First-principles data

| formula | space group | system | method | remark | result | observed |
|---|---|---|---|---|---|---|
| ScB2N3 | P3m1 | - | DFT (r2SCAN) | doubtful: it includes the strain energy of another functional's geometry | formation energy -0.78 eV per atom | - |
| potassium copper manganese fluoride (K<sub>2</sub>CuMn<sub>3</sub>F<sub>12</sub>) | R-3m | - | PBE+U | - | average volume per atom 16.6 Å3/atom | - |
| Os<sub>3</sub>NiSb<sub>3</sub>As<sub>5</sub> | Pm | - | PET-OMat-S (machine-learned potential) | - | softest optical mode frequency at q = 0 (negative if unstable) 54.42 cm^-1 | - |
| NbSi3C2Ge2 | P3m1 | - | DFT (r2SCAN) | doubtful: it includes the strain energy of another functional's geometry | formation energy 0.17 eV per atom | - |
| MgZn2O3 | P-3m1 | at 9 GPa | DFT (PBE) | - | lattice parameter along the a axis 2.999 Å; c-axis lattice parameter 7.323 Å; crystal density 5.911 g/cm3; average nearest-neighbor distance ⟨d<sub>NN</sub>⟩ 2.109 Å; shortest Mg–neighbor distance in the first coordination shell 2.088 Å; d<sub>max</sub> from Mg to its first coordination shell 2.088 Å | - |
| hafnium nickel germanide (Hf<sub>4</sub>Ni<sub>7</sub>Ge<sub>6</sub>) | Im-3m | +1.6% [001] uniaxial strain | DFT (r2SCAN) | - | crystal density 10.70 g/cm3; average nearest-neighbor distance ⟨d<sub>NN</sub>⟩ 2.511 Å; shortest Ge–neighbor distance in the first coordination shell 2.429 Å; d<sub>max</sub> from Ge to its first coordination shell 2.510 Å; average lateral strain -0.534 % | - |
| cesium copper oxide (CsCuO<sub>2</sub>) | Cmcm | biaxially strained by +1.5% in the (001) plane, cell otherwise fixed | DFT (PBEsol) | doubtful | average high-frequency dielectric constant 3.948; long-wavelength refractive index n<sub>∞</sub> averaged over polarisation directions 1.987 | - |
| MgGa2As2 | R-3m | - | DFT (PBE) | - | crystal density 4.737 g/cm3; average nearest-neighbor distance ⟨d<sub>NN</sub>⟩ 2.581 Å; lattice parameter along the a axis 3.942 Å; c-axis lattice parameter 24.51 Å; average distance from the Ga site to its 4 nearest neighbors 2.524 Å | - |
| SnGeSeTe | Pmn2<sub>1</sub> | biaxial ε<sub>∥</sub> = -3%, (010) plane | rev-vdW-DF2 | - | lattice parameter along the a axis 4.076 Å; b-axis length 12.01 Å; c-axis lattice parameter 4.337 Å; crystal density 6.224 g/cm3; average nearest-neighbor distance ⟨d<sub>NN</sub>⟩ 2.768 Å; shortest Sn–neighbor distance in the first coordination shell 2.761 Å | - |
| SiS2-type beryllium chloride | - | - | PET-OMAD-S+D3(BJ) (machine-learned potential) | - | softest optical mode frequency at q = 0 (negative if unstable) 72.32 cm^-1 | - |
| Sn3Si5 | P3m1 | - | GFN1-xTB (tight binding) | - | stiffness matrix element C44 12.04 GPa | - |
| rhodium silicide (Rh<sub>3</sub>Si<sub>2</sub>) | P-3m1 | biaxial ε<sub>∥</sub> = +2%, (0001) plane | DFT (r2SCAN) | without LO-TO splitting | highest-frequency Γ mode without LO–TO splitting 332 cm^-1 | - |
| BaSrHfPbO<sub>6</sub> | P4<sub>2</sub>/mmc | - | DFT (PBEsol) | doubtful | electron effective mass 0.28 m₀ | - |
| strontium gallium niobium oxide (Sr<sub>2</sub>GaNbO<sub>6</sub>) | P4/mmm | +1.2% [100]/[001] shear strain | DFT (PBEsol) | - | calculated bandgap 0.81 eV | unstrained Sr2GaNbO6 (I4/m): band gap = 3.8 eV (powder, diffuse reflectance) |
| lanthanum iron cobalt silicide (La<sub>4</sub>FeCo<sub>3</sub>Si<sub>4</sub>) | I-42m | - | PW91 | - | N(E) within ~0.4 eV of E<sub>F</sub> 0.626 states/eV per atom; spin polarization P close to the Fermi level 6.13 %; largest atomic spin magnetic moment 0.304 Bohr magnetons | - |
| Pd-Cu-Sn compound PdCu<sub>5</sub>Sn<sub>2</sub> | Pm | +0.5% [100] uniaxial strain | AM05 | - | N(E) within ~0.2 eV of E<sub>F</sub> 0.306 states/eV per atom | - |
| Cd<sub>2</sub>ZnS<sub>2</sub>Se | P3m1 | - | DFT (PBEsol) | - | electron effective mass 0.10 m₀ | - |
| Fe-Co-Ni compound Fe<sub>6</sub>Co<sub>5</sub>Ni | Pmmm | -0.8% [010] uniaxial strain | DFT (PBE) | - | net spin moment 2.18 μ_B/atom | - |
| ordered Sn<sub>0.625</sub>Si<sub>0.375</sub> | P-43m | - | GFN1-xTB (tight binding) | - | average volume per atom 29.0 Å3/atom | - |
| CdHgPCl | Pmm2 | - | DFT (PBE) | - | electron effective mass 0.18 m₀ | - |
| zinc tungsten nitride (Zn<sub>3</sub>WN<sub>4</sub>) | Pmn2<sub>1</sub> | biaxial ε<sub>∥</sub> = -1.2%, (100) plane | PET-OMat-S (machine-learned potential) | - | average volume per atom 12.4 Å3/atom | - |
| EuIr2Ga2 | P4/nmm | - | PBE+U | - | lattice parameter along the a axis 4.316 Å; c-axis lattice parameter 10.35 Å | - |
| Sn3GeS8 | - | sheet, +1% uniaxial strain along a shortest lattice vector | DFT (r2SCAN) | doubtful | m<sub>h</sub>* (harmonic average over directions) 0.442 m₀ | - |
| lutetium niobate (LuNbO<sub>4</sub>) | P-4m2 | pressurized to 8 GPa | PW91 | - | m<sub>h</sub>* (harmonic average over directions) 1.372 m₀ | - |